DD-r2SCANH run on MgScNO (Pbcm), under 4.5 GPa pressure finished: calculated direct band gap = 3.358 eV
N12 run on CuAl (P6̄m2) (remark: doubtful: it relaxed to a cell whose proportions differ from the given one's by over 8%) finished: volume per atom = 15 Å³ per atom; vs observed: CuAl (C2/m): volume = 14.03 Å³/atom (diffraction)